{"formula": "F₁₁NTa₂Zn₂", "sg": "Cmmm", "xc": "G0W0@r²SCAN, before the exciton", "computed band gap by G0W0, before the exciton [eV]": 6.73}
{"formula": "Bi₂F₇In₃O₄", "sg": "Aem2", "xc": "r²SCAN+rVV10", "volume [Å³ per atom]": 12.7}
{"formula": "Bi8AuSc7(BO3)16", "sg": "P-1", "xc": "r²SCANh", "remark": "with spin-orbit coupling", "energy above competing phases [meV/atom]": 21}
{"formula": "OSr", "sg": "Pm3̄m", "xc": "r²SCAN", "shear modulus [GPa]": 34, "Young's modulus [GPa]": 92, "measured": "OSr (cubic, Fm-3m): Young's modulus 143 GPa (polycrystal, 293 K); OSr (rock salt, Fm-3m): shear modulus 58.72 GPa (single crystal, 300 K, Hill average from single-crystal constants, ultrasonic pulse)"}
{"formula": "NiScY₂ (010)", "sg": "Pnma", "xc": "RPBE", "remark": "on (010), C next to Y, H to Sc and Y", "energy of CH4's fragments side by side in RPBE [eV]": -0.90}
{"formula": "Ir₁₈SnTi₁₇", "sg": "P4/mmm", "xc": "GGA-PBEsol", "computed band gap [eV]": 0.00}
{"formula": "theta-Al₂Cu", "xc": "r²SCAN", "bulk modulus [GPa]": 114, "measured": "bulk modulus 113.4 GPa (4.2 K, ultrasonic pulse-echo)"}
{"formula": "CdI₄Sn", "sg": "P3̄m1", "xc": "r²SCAN+rVV10", "shear modulus [GPa]": 8, "Young's modulus [GPa]": 21}
{"formula": "CsZrTe2", "sg": "R-3m", "case": "(11-20) surface", "xc": "r²SCAN+rVV10", "surface energy [J/m²]": 0.36}
{"formula": "CdMgSe₅Zn₃", "sg": "R3m", "xc": "HSE", "computed band gap [eV]": 2.04}
{"formula": "Al₂C₃V₅ (0001)", "sg": "R3̄m", "xc": "the study of adsorption in HSE06 (starting from r²SCAN's structures)", "adsorption energy of CO by HSE06 [eV]": -2.26}
{"formula": "Cu₃La₂N₆O₆Sr₁₀", "sg": "Immm", "xc": "r²SCAN", "volume [Å³ per atom]": 17.7}
{"formula": "Cu₃NaO₁₂Ta₂Ti₂", "sg": "Pn3̄", "xc": "r²SCAN", "remark": "the magnetic order is undecided", "largest atomic moment [μB]": 0.50, "magnetisation [T]": 0.11, "size of the spin polarisation at Fermi level [%]": 100, "lead of parallel spins over the best other order [meV per magnetic atom]": 2}
{"formula": "GaPt₂Si₃ (011̄8)", "sg": "R3m", "xc": "r²SCAN", "surface energy [J/m²]": 1.18}
{"formula": "NiAs-type PtBi", "sg": "P63/mmc", "xc": "r²SCAN", "net magnetic moment [μB per atom]": 0.00}
{"formula": "BeIr₂Mn", "sg": "Fm3̄m", "xc": "r²SCAN", "largest atomic moment [μB]": 3.25, "magnetisation [T]": 0.00, "size of the spin polarisation at Fermi level [%]": 0.00, "lead of parallel spins over the best other order [meV per magnetic atom]": -98}
{"formula": "FHMgO", "sg": "R3̄m", "xc": "r²SCAN+rVV10", "volume [Å³ per atom]": 8.9, "measured": "FHMgO (Pnma): volume 9.10 Å³/atom (diffraction)"}
{"formula": "AlP", "sg": "P3̄m1", "xc": "GW (G0W0@r²SCAN)", "computed band gap [eV]": 1.81, "measured": "AlP (F-43m): band gap 2.45 eV (300 K, indirect)"}
{"formula": "FGaO (0001)", "sg": "P3̄", "xc": "r²SCAN+rVV10", "semilocal ionisation energy [eV]": 9.53, "semilocal electron affinity [eV]": 5.25}
{"formula": "MnNi", "sg": "I41/amd", "xc": "r²SCAN", "net magnetic moment [μB per atom]": 0.00}
{"formula": "Ba₂IrO₄", "sg": "I4/mmm", "xc": "r²SCAN", "remark": "the magnetic order is undecided", "net magnetic moment [μB per atom]": 0.13}
{"formula": "O₄Rb₂SnZn", "sg": "C222₁", "xc": "HSE", "computed least direct gap [eV]": 3.62, "computed band gap with spin-orbit coupling [eV]": 3.61}
{"formula": "NaO₃Ru", "sg": "R3̄", "xc": "r²SCAN", "formation energy [eV per atom]": -1.41}
{"formula": "B₂CsNb₆O₁₁", "sg": "P3̄m1", "case": "face: (0 0 1)", "xc": "r²SCAN", "share of the equilibrium shape on {0001} [%]": 70}
{"formula": "BiLuO₄", "sg": "Pbcm", "xc": "HSE06+D3", "computed least direct gap [eV]": 2.42, "density [g/cm³]": 10.10}
{"formula": "AlCaFeO₅Sr", "sg": "P2₁2₁2₁", "xc": "r²SCAN", "shear modulus [GPa]": 64, "Young's modulus [GPa]": 163}
{"formula": "Cu₄Si₄Y₃", "sg": "Immm", "xc": "r²SCAN", "volume [Å³ per atom]": 16.7}
{"formula": "AgO₃Pa", "sg": "Pnma", "case": "neutral point defect v_O, in the oxygen-rich limit", "xc": "r²SCAN", "formation energy [eV]": 4.38}
{"formula": "L12 Pt₃Ti (111)", "xc": "r²SCAN", "remark": "on (111), nearest to Pt and Ti", "barrier to splitting adsorbed H2S in r2SCAN [eV]": 0.05, "transition-state energy for splitting H2S in r2SCAN [eV]": -0.58}
{"formula": "Ca₄S₂Si", "sg": "Cmcm", "xc": "r²SCAN", "shear modulus [GPa]": 28, "Young's modulus [GPa]": 69}
{"formula": "Ni₇PdW₂", "sg": "C2/m", "xc": "r²SCAN", "shear modulus [GPa]": 99, "Young's modulus [GPa]": 263}
{"formula": "Al₃NbScZr (213̄1)", "sg": "R3m", "xc": "r²SCAN", "surface energy [J/m²]": 1.81}